[DFT (LDA)] WMoO6 (space group Pmm2): mean atomic volume = 13.5 Å^3/atom
[SevenNet-l3i5 (machine-learned potential)] Sr3Si2As4 (space group C2/c): minimum optical phonon frequency ω_min at the Γ point (imaginary modes negative) = 48.34 1/cm
[DFT-PBEsol] NbW2Mo (space group Pm), +1.5% uniaxial strain along [100], other dimensions held: DOS within ~0.2 eV of EF = 0.424 states/eV per atom, average electron speed at the Fermi level = 7.409 10⁵ m/s
[DFT-PBEsol] NbTaC (space group No. 10), +0.5% biaxial strain in the (001) plane: mean atomic volume = 13.8 Å^3/atom
[DFT-PBEsol] Hf2LaNaO6 (space group No. 123) (remark: doubtful): hole effective mass (harmonic mean over directions) = 1.375 mₑ
[DFT (LDA)] ZnCd4O5 (space group No. 166), +1.6% biaxial strain in the (0001) plane, other dimensions held: E_strain = 6.736 meV per atom, average in-plane stress (tensile positive) = 5.400 GPa
[DFT-PBE] Ni2RuSi6 (space group No. 164), +1.5% shear strain between [11-20] and [1-100]: avg. NN distance rNN = 2.368 Å, distance from silicon to the closest atom in its first coordination shell = 2.339 Å, distance from Si to its farthest first-shell neighbor = 2.918 Å
[SevenNet-0 (machine-learned potential)] aluminum (space group No. 225): mean atomic volume = 16.5 Å^3/atom; vs expt.: volume = 16.60 Å³/atom (diffraction)